Within r²SCAN, monoclinic ordered LiTe0.5S1.5 (Cc, No. 9) (remark: doubtful: it relaxed to a cell whose proportions differ from the given one's by over 8%) is found to have a bulk modulus of 15 GPa. tetragonal Rb2CdF2Cl2 (I4/mmm, No. 139) was studied in PBEsol, where its bulk modulus equals 27 GPa. Within PBEsol, orthorhombic TiNbAl (Imm2, No. 44) is found to have an electron-phonon resistivity at 300 K of 49.9 μΩ·cm. Within LAK, hexagonal Mo6RuAlC4 (P-6m2, No. 187) is found to have a calculated band-gap energy of 0.00 eV. Within PBEsol, rhombohedral ordered Mg0.5Cd0.5O (R-3m, No. 166) is found to have a zero-frequency electronic refractive index (directional average) of 2.180 and a birefringence (ne − no) of 0.041. trigonal Cd2BeSSe2 (P3m1, No. 156) was studied in AM05, where its electron band mass equals 0.12 m_0. orthorhombic Cs2Ni3Se4 (Fmmm, No. 69) was studied in HSE06, where its calculated smallest direct gap equals 2.337 eV. Within PET-OMat-S (machine-learned potential), rhombohedral BaTiO3 (R3m) is found to have a mean κ_lat (T = 300 K) of 5.947 W/mK, a basal-plane (⊥ c) lattice thermal conductivity at T = 300 K of 5.956 W/mK, a κL along the c axis at 300 K of 5.928 W/mK and a mean κ_lat of the monoisotopic crystal at T = 300 K of 5.968 W/mK. When BaTiO3 (P4mm) is measured, the thermal conductivity is 6.2 W/(m K) (300 K), the thermal conductivity is 3.9 W/(m K) (single crystal, in the basal plane, 295 K, frequency-domain thermoreflectance) and the thermal conductivity is 2.6 W/(m K) (single crystal, along c, 295 K, frequency-domain thermoreflectance). trigonal Ga3Al3N5As (P3m1, No. 156) was studied in PET-MAD-S 1.6 (machine-learned potential), where its GH equals 81.07 GPa, its Hill-averaged Young's modulus equals 207.7 GPa, its C11 equals 255.6 GPa, its C12 equals 109.2 GPa, its C13 equals 91.49 GPa and its C33 equals 333.2 GPa. Within rMS-RPBEl, Mg4SnSiO8 (F-43m) is found to have a calculated smallest direct gap of 3.340 eV. Within PBEsol, hexagonal magnesium diboride is found to have a basal-plane resistivity scaling figure of merit (ρ0λ) of 8.312 10⁻¹⁶ Ω m² and a c-axis resistivity scaling figure of merit (ρ0λ) of 10.65 10⁻¹⁶ Ω m². trigonal Pd2AuInSn (P3m1, No. 156) was studied in PBEsol, where its formation energy from the elements equals -0.42 eV atom⁻¹. Within LDA, monoclinic Sr3AgPd2Zn3Ga3 (Cm, No. 8) (remark: doubtful: it includes the strain energy of another functional's geometry) is found to have an alloy formation enthalpy from the R3m parent compounds SrPdZnGa and SrAgZnGa of 5.401 meV/atom. Within PBEsol, monoclinic Mg6TiNb2Pb3 (C2/m, No. 12) is found to have a bulk modulus of 76 GPa. Within MACE-MPA-0 (machine-learned potential), trigonal Cu4SSeTe2 (P3m1, No. 156) ((10-10) biaxial strain, ε∥ = +3%, ε⊥ = 0) is found to have a lowest zone-centre optic mode frequency (negative when imaginary) of 34.56 1/cm. Within r²SCAN, cubic LaPdSb (F-43m, No. 216) is found to have a formation energy from the elements of -1.25 eV atom⁻¹. β-tellurium trioxide was studied in r²SCAN, where its bulk modulus equals 115 GPa. Within r²SCAN, monoclinic CdSbO2Cl (P21/m, No. 11) is found to have an electron band mass of 0.72 m_0. Within LDA, tetradymite (Bi2Te2S) (R-3m) (-1% uniaxial strain along [11-20]) is found to have an E(ε) − E(0) of 0.564 meV/atom and a stress along the uniaxial loading direction (positive for tension) of -0.612 GPa. rhombohedral CdScSbTe (R3m, No. 160) was studied in PBEsol, where its formation energy from the elements equals -0.40 eV atom⁻¹. Within GFN1-xTB (tight binding), tetragonal Pb3SnSe4 (P4/mmm, No. 123) is found to have a mean atomic volume of 25.0 Å^3/atom. Within PBEsol, tetragonal Mg2SiGeP4 (I-4, No. 82) is found to have an electron band mass of 0.40 m_0. Within optB88-vdW, tetragonal ordered AgBr0.2I0.8 (I4/mmm, No. 139) ((110)-plane biaxial strain: +2%) is found to have an E(ε) − E(0) of 3.860 meV/atom and an average in-plane stress (tensile positive) of 1.074 GPa. Within r²SCAN, tetragonal BaSrLa4Cd2O10 (I422, No. 97) is found to have a density ρ of 6.640 g/cm^3, a mean nearest-neighbour distance of 2.293 Å, a unit-cell edge length a of 6.908 Å, a c of 12.21 Å and a mean distance between the cadmium site and the 4 closest atoms of 2.134 Å. Within PBEsol, tetragonal Pt2CuAl (P4/mmm, No. 123) is found to have a formation energy from the elements of -0.71 eV atom⁻¹. trigonal CsKSeS (P3m1, No. 156) was studied in PET-MAD-S 1.6 (machine-learned potential), where its formation energy from the elements equals -1.14 eV atom⁻¹. HfO2 (Pca21) was studied in HSE06+BSE, where its exciton binding energy (lowest direct state) equals 0.583 eV, its lowest dipole-allowed exciton energy equals 5.747 eV and its refractive index at 589 nm including excitonic effects equals 2.247. Experiment gives HfO2 (phase not stated) a refractive index of 1.95 (infrared). Within PBEsol, tetragonal Co2TaSi2 (I4/mmm, No. 139) is found to have a C33 of 399.5 GPa, a C44 of 109.0 GPa, a directionally averaged bare plasma frequency of 4.586 eV, a ħω_p,ab of 3.826 eV, a ħω_p,c of 5.816 eV and a direction-averaged ρλ of 11.77 10⁻¹⁶ Ω m². Within r²SCAN, monoclinic scandium arsenate (P2/c, No. 13) is found to have a mean distance between the arsenic site and the 6 closest atoms of 1.850 Å. monoclinic Cs2OsO2F4 (C2/m, No. 12) (+1.2% uniaxial deformation along [001]) was studied in HSE06, where its calculated smallest direct gap equals 3.168 eV. tetragonal Ca2H2BrI (P4mm, No. 99) was studied in HSE06, where its formation energy from the elements equals -1.37 eV atom⁻¹. Within SG4, tetragonal Nb7Pt (P4/mmm, No. 123) is found to have a lowest zone-centre optic mode frequency (negative when imaginary) of 106.8 1/cm.